Computed values

Compound & Symmetry & System & Functional & Result & experiment \\
\hline
Sr2MgIn3 & Cm & - & MACE-MPA-0 (machine-learned potential) & arithmetic mean of the Voigt and Reuss shear moduli 18.62 GPa; Young's modulus E in the Hill approximation 46.08 GPa; ν$_{VRH}$ 0.237; speed of sound (longitudinal, polycrystalline) 3.299 km s⁻¹; transverse elastic wave velocity in the polycrystal 1.936 km s⁻¹; elastic Debye temperature θ$_D$ 204.9 K & - \\
Fe$_3$CoTa$_4$ & P4/mmm & - & DFT (PBEsol) & transverse elastic wave velocity in the polycrystal 2.211 km s⁻¹; elastic Debye temperature θ$_D$ 308.4 K & - \\
InZnAsS & R3m & - & PET-MAD-S 1.6 (machine-learned potential) & elastic stiffness c44 25.29 GPa; ν$_{VRH}$ 0.305; speed of sound (longitudinal, polycrystalline) 4.402 km s⁻¹; transverse elastic wave velocity in the polycrystal 2.331 km s⁻¹; elastic Debye temperature θ$_D$ 267.8 K & - \\
TiZr$_2$HfO$_8$ & C222 & -3% biaxial strain in the (010) plane & DSH & theoretical minimum direct band gap 6.330 eV & - \\
Nb$_4$O$_5$ & P4$_2$/nmc & +2.4% biaxial strain in the (100) plane & vdW-DF-cx & electronic DOS in a window of about ±0.4 eV centered on the Fermi energy 0.373 states/eV per atom & - \\
Ta$_5$V$_4$ & I4/mmm & - & DFT (PBEsol) & volume per atom 15.6 Å³/atom & - \\
Fe$_6$C$_3$N$_2$ & R$\bar{3}$m & at 4 GPa & r2SCAN+rVV10 & volume per atom 8.8 Å³/atom & - \\
Al$_7$InAs$_7$P & Cm & - & PET-OMat-S (machine-learned potential) & bulk modulus B$_0$ 66 GPa & - \\
V5Te4 & I4/m & +1.5% shear strain between [001] and [110] & DFT (PBEsol) & average nearest-neighbor distance ⟨d$_{NN}$⟩ 2.622 Å; smallest first-neighbour distance of tellurium 2.729 Å; distance from Te to its farthest first-shell neighbor 2.807 Å & - \\
CoAsO$_4$ & C2/m & - & rev-vdW-DF2 & conduction-band effective mass 1.03 m0 & - \\
HgPtVLi & F$\bar{4}$3m & on the lattice of LiVPtZn & r2SCAN meta-GGA & bulk modulus B$_0$ 264 GPa & - \\
Mg2SnSiN4 & I-4 & - & GW (G₀W₀@r2SCAN) & theoretical minimum direct band gap 4.016 eV & - \\
Mn$_2$CeBaO$_6$ & P4/mmm & - & DFT (PBEsol) & mass density 6.993 g/cc; average nearest-neighbor distance ⟨d$_{NN}$⟩ 2.071 Å; lattice parameter along the a axis 3.855 Å; lattice parameter c 7.722 Å; mean Ce-site bond distance (CN = 12) 2.632 Å & - \\
MoO$_3$ & Cmcm & -1% uniaxial strain along [010] & rev-vdW-DF2 & volume per atom 12.6 Å³/atom & unstrained MoO3 (Pnma): volume 12.69 Å³/atom (diffraction) \\
AlGa$_2$N$_3$ & C222 & - & PET-OMAD-S (machine-learned potential) & volume per atom 11.1 Å³/atom & - \\
SnF$_3$Br & Pmmn & - & r2SCAN+D3(BJ) & formation enthalpy -2.12 eV per atom & - \\
CdLaPO & R$\bar{3}$m & - & r2SCAN meta-GGA & conduction-band effective mass 0.56 m0 & - \\
CuNi$_5$ & P$\bar{6}$m2 & +0.75% biaxial strain in the (0001) plane & r2SCAN meta-GGA & net magnetization 0.58 Bohr magnetons per atom & - \\
Ni$_3$Pt$_2$Ge$_4$ & P3m1 & - & r2SCAN+rVV10 & formation enthalpy -0.31 eV per atom & - \\
A15 PtV$_3$ & Pm$\bar{3}$n & - & HSE06 hybrid DFT & electronic DOS in a window of about ±0.2 eV centered on the Fermi energy 1.028 states/eV per atom; arithmetic mean of the Voigt and Reuss shear moduli 122.8 GPa; Young's modulus E in the Hill approximation 316.6 GPa; elastic stiffness c11 476.5 GPa; elastic stiffness c12 136.4 GPa; elastic stiffness c44 98.61 GPa & - \\
Zn$_2$AlSbO$_6$ & R3 & on the lattice of ScZn2SbO6 & r2SCAN meta-GGA & hole effective mass (harmonic mean over directions) 2.528 m0 & - \\
Pt$_4$V & C2/m & - & HSE06 hybrid DFT & theoretical E$_{gap}$ 0.00 eV & - \\
Ga4N3P & R3m & at 8 GPa & DFT (PBEsol) & electronic DOS in a window of about ±0.2 eV centered on the Fermi energy 0.084 states/eV per atom & - \\
Lu3O & P6322 & - & optPBE-vdW & electronic DOS in a window of about ±0.2 eV centered on the Fermi energy 1.072 states/eV per atom & - \\